Simulation summary

| formula | space group | system | experiment | method | remark | result |
|---|---|---|---|---|---|---|
| trigonal Ge2As2Te5 | P-3m1, no. 164 | at 2 GPa | - | rev-vdW-DF2 | - | ΔV/V0 -3.923 % |
| GaP | - | - | band gap = 2.24 eV (p-type) | PBE0 | - | calculated VBM–CBM gap 3.0 eV |
| orthorhombic PbSiC2 | Pmm2, no. 25 | - | - | rev-vdW-DF2 | - | length of lattice vector a 2.685 Å; lattice parameter b 3.145 Å; length of lattice vector c 7.474 Å; density ρ 6.821 g/cm³; nearest-neighbor distance averaged over all atoms 1.902 Å; smallest first-neighbour distance of carbon 1.509 Å |
| hexagonal Cs3Cl2I | P-6m2, no. 187 | - | - | MACE-MPA-0 (machine-learned potential) | - | mean atomic volume 48 Å3/atom |
| Ag6AlBi | Pmm2 | +1.5% uniaxial strain along [010] | - | PBE | - | mean atomic volume 19 Å3/atom |
| trigonal MoNbS3Se | P3m1, no. 156 | at 3 GPa | - | LDA | - | electronic DOS in a window of about ±0.2 eV centered on the Fermi energy 0.433 states/eV per atom |
| monoclinic Ni7PtGe7Si | Cm, no. 8 | (001)-plane biaxial strain: -1.6% | - | PBEsol | - | electronic DOS in a window of about ±0.4 eV centered on the Fermi energy 0.293 states/eV per atom; strain energy 4.462 meV atom⁻¹; average in-plane stress (σxx + σyy)/2 (tensile > 0) -3.448 GPa |
| monoclinic ZnCdMgO3 | P2_1, no. 4 | (001)-plane biaxial strain: +3% | - | HSE06@PBE | - | calculated VBM–CBM gap 2.4 eV |
| tetragonal Al2RuNi2Pt | P4mm, no. 99 | - | - | PBE | - | density ρ 9.977 g/cm³; nearest-neighbor distance averaged over all atoms 2.524 Å; length of lattice vector a 2.844 Å; Ru-site bond length averaged over the 14 nearest neighbours 2.816 Å |
| calcite-type MgCO3 | - | (0001)-plane biaxial strain: +3% | - | HSE06@PBE | - | calculated VBM–CBM gap 7.1 eV |
| tetragonal Na2SiBrI5 | I4mm, no. 107 | - | - | r2SCAN | - | lowest Γ-point phonon frequency excluding acoustic modes (imaginary reported as negative) -32.29 cm⁻¹ |
| hexagonal Al2CuAg | P-6m2, no. 187 | - | - | r2SCAN | - | electronic DOS in a window of about ±0.2 eV centered on the Fermi energy 0.223 states/eV per atom |
| orthorhombic ordered Ga0.75Al0.25P0.5Sb0.5 | Fmm2, no. 42 | - | - | PBE | - | relative energy E_rel (reference: Pmm2 ordering) 0.437 meV atom⁻¹ |
| trigonal ordered SnS0.25Se1.25Te0.5 | P3m1, no. 156 | (0001)-plane biaxial strain: +2% | - | PBE+D3(BJ) | doubtful | strain energy 4.966 meV atom⁻¹ |
| rutile-type ZrO2 | P42/mnm | -0.5% biaxial strain in the (001) plane | - | MACE-MPA-0+D3(BJ) (machine-learned potential) | - | strain energy 0.640 meV atom⁻¹; average in-plane stress (σxx + σyy)/2 (tensile > 0) -1.577 GPa |
| GaSb | - | (001)-plane biaxial strain: +1.5% | unstrained GaSb (zinc blende, F-43m): highest zone-centre phonon = 225.6 cm⁻¹ (Raman scattering) | vdW-DF2 | without LO-TO splitting | top zone-centre optical mode 178 cm⁻¹ |
| orthorhombic VWSiN | Pmm2, no. 25 | - | - | LDA | doubtful | electronic DOS in a window of about ±0.2 eV centered on the Fermi energy 0.544 states/eV per atom; average Fermi velocity 2.771 10⁵ m/s |
| hexagonal CrSi2 | P6_422, no. 181 | (0001)-plane biaxial strain: -1.5% | - | LDA | - | strain energy 7.683 meV atom⁻¹; average in-plane stress (σxx + σyy)/2 (tensile > 0) -7.539 GPa |
| cubic Fe3S4 | Fd-3m, no. 227 | - | - | LDA | - | magnetic moment 0.2 μ_B/atom |
| trigonal Al2NP | P3m1, no. 156 | - | - | PET-OMat-S (machine-learned potential) | - | Hill shear modulus 59.95 GPa; Hill Young's modulus EH 152.7 GPa; elastic stiffness constant C11 183.4 GPa; elastic stiffness constant C12 61.15 GPa; elastic stiffness constant C13 72.43 GPa; elastic stiffness constant C33 245.7 GPa |
| monoclinic Al3YIn2N6 | Cm, no. 8 | (001)-plane biaxial strain: -1% | - | PET-OMat-S (machine-learned potential) | - | mean atomic volume 13 Å3/atom |
| CaZnSn2 | P4/mmm | - | - | PBE | - | mean atomic volume 25 Å3/atom |
| orthorhombic Pb2SbVO6 | Pmm2, no. 25 | - | - | MACE-MPA-0 (machine-learned potential) | - | lowest Γ-point phonon frequency excluding acoustic modes (imaginary reported as negative) 40.22 cm⁻¹ |
| rhombohedral HgCdAsI | R3m, no. 160 | (11-20)-plane biaxial strain: +2.25% | - | MACE-MPA-0 (machine-learned potential) | - | mean atomic volume 36 Å3/atom |